DFT results

Q: What does r2SCAN meta-GGA give for Os2WHfSc2 (space group #123)?
A: The computed band gap is 0.00 eV.

Task: estimate the r2SCAN meta-GGA result for TaHgS3 (space group #63).
Answer: magnetic moment 0.00 μB/atom

Q: What does r²SCAN+rVV10 give for PbAgI3 (space group #148)?
A: The cell volume per atom is 38.4 Å³/atom.

Task: estimate the r²SCAN+D4 result for OH2SeCl4 (space group #1).
Answer: computed band gap 2.56 eV

Task: estimate the r2SCAN meta-GGA result for Pd2YSi2 (space group #129).
Answer: G 45 GPa and Young's modulus (Y) 123 GPa

Q: What does a Pourbaix diagram (r²SCAN+U, with tabulated energies of ions and oxides) give for TcNiBa2O6 (space group #225) (pH: 7)?
A: The Pourbaix decomposition energy at pH 7 and 1.23 V is 0.35 eV per atom, the dissolved plus gaseous atom fraction on an O- and H-free basis (pH = 7, E = 1.23 V) is 100 % and the volume ratio of oxygen-containing solid products to the parent phase at pH 7 and 1.23 V is 0.0.

Task: estimate the r2SCAN meta-GGA result for Cu2SbTe (space group P21/c).
Answer: cell volume per atom 23.8 Å³/atom

Task: estimate the the Hubbard-I limit (on PBEsol, with multiplets scaled to measurement) result for monoclinic dysprosium oxide (space group #12).
Answer: f-ion oxidation state (Hubbard-I) 3 and VB → f electron transfer energy in the Hubbard-I limit 5.8 eV

Q: What does r²SCAN+U give for V2CsO5 (space group #129)?
A: The magnetic moment is 0.00 μB/atom.

Q: What does r²SCAN+U give for Ni3TeO6 (space group R3)?
A: The ρ is 6.36 g/cm³ and the formation energy with respect to competing phases is -39 meV per atom.

Task: estimate the DFT (PBE) result for VCr2LiO6 (space group #146).
Answer: magnetic moment 0.00 μB/atom

Task: estimate the r2SCAN meta-GGA result for ScPd6Al (space group Fm-3m).
Answer: ρ 9.78 g/cm³, cohesive energy (E_coh) 4.75 eV per atom and electronic DOS g(EF) 0.61 per eV per atom